| Compound | Space group | System | Theory | Work function [eV] | lab value |
|---|---|---|---|---|---|
| Pt3Rh5 | P4/mmm, no. 123 | (110) surface, 7.7-Å-thick slab | DFT (PBEsol) | 5.4 | - |
| PtTe2 | C2/m | sheet, 3 layers | DFT-LDA | 4.7 | PtTe2 (1T, P-3m1): work function 4.65 eV (single crystal, (001) face, ultraviolet photoelectron spectroscopy) |